TiN / r²SCAN+D3 / unit-cell parameter a: 4.214 angstrom; vs experiment: a = 4.235 Å (NaCl type)
NaCl-type YbSe / HSE / unit-cell parameter a: 5.962 angstrom; vs experiment: a = 5.93 Å
tetragonal ZrSiO₄ [I4₁/amd] / HSE06+D3 / unit-cell parameter a: 6.572 angstrom / c: 5.946 angstrom; vs experiment: a = 6.604, c = 5.979 Å (zircon, 298 K, X-ray diffraction)
A15 V₃Si [Pm-3n] / r²SCAN / unit-cell parameter a: 4.686 angstrom; vs experiment: a = 4.71 Å
hexagonal Yb₂Ni₁₂P₇ [P-6] / GGA-PBEsol / unit-cell parameter a: 8.944 angstrom / c: 3.600 angstrom; vs experiment: a = 9.051, c = 3.658 Å (diffraction)
hexagonal ReB₂ [P6₃/mmc] / GGA-PBEsol / unit-cell parameter a: 2.890 angstrom / c: 7.453 angstrom; vs experiment: a = 2.899, c = 7.475 Å (powder, 300 K, X-ray diffraction)
monoclinic Ca₂AlNbO₆ [P2₁/c] / r²SCAN+rVV10 / unit-cell parameter a: 5.347 angstrom / b lattice parameter: 5.412 angstrom / c: 9.275 angstrom / ∠(a, c): 125.08 deg; vs experiment: a = 5.377, b = 5.416 Å (295 K, neutron powder diffraction, on the paper's own axes)
hexagonal CaZnOS [P6₃mc] / rVV10 / unit-cell parameter a: 3.775 angstrom / c: 11.477 angstrom; vs experiment: a = 3.757, c = 11.404 Å
olivine-type Cd₂GeO₄ [Pnma] / HSEsol / unit-cell parameter a: 11.095 angstrom / b lattice parameter: 6.528 angstrom / c: 5.172 angstrom; vs experiment: a = 11.12, b = 6.57, c = 5.19 Å (diffraction, on the paper's own axes)
LiZnN [F-43m] / BEEF-vdW / unit-cell parameter a: 4.951 angstrom; vs experiment: a = 4.877 Å (fluorite type)
hexagonal W₅B₂₁ [P6₃/m] / BEEF-vdW / unit-cell parameter a: 8.995 angstrom / c: 6.373 angstrom
K2Sn2S5 [C2/c] / GGA-PBEsol / unit-cell parameter a: 11.041 angstrom / b lattice parameter: 7.800 angstrom / c: 11.514 angstrom / ∠(a, c): 107.89 deg
orthorhombic CsVO₃ [Pbcm] / r²SCAN+rVV10 / unit-cell parameter a: 5.331 angstrom / b lattice parameter: 12.137 angstrom / c: 5.764 angstrom; vs experiment: a = 5.393, b = 12.249, c = 5.786 Å (diffraction, on the paper's own axes)
B32 LiIn / MS2 / unit-cell parameter a: 6.788 angstrom; vs experiment: a = 6.8 Å (B32)
orthorhombic YAu₃ [Pmmn] / rVV10 / unit-cell parameter a: 5.078 angstrom / b lattice parameter: 6.293 angstrom / c: 5.199 angstrom
hcp Sc / GGA-PBEsol / unit-cell parameter a: 3.277 angstrom / c: 5.082 angstrom; vs experiment: a = 3.31, c = 5.27 Å (293 K)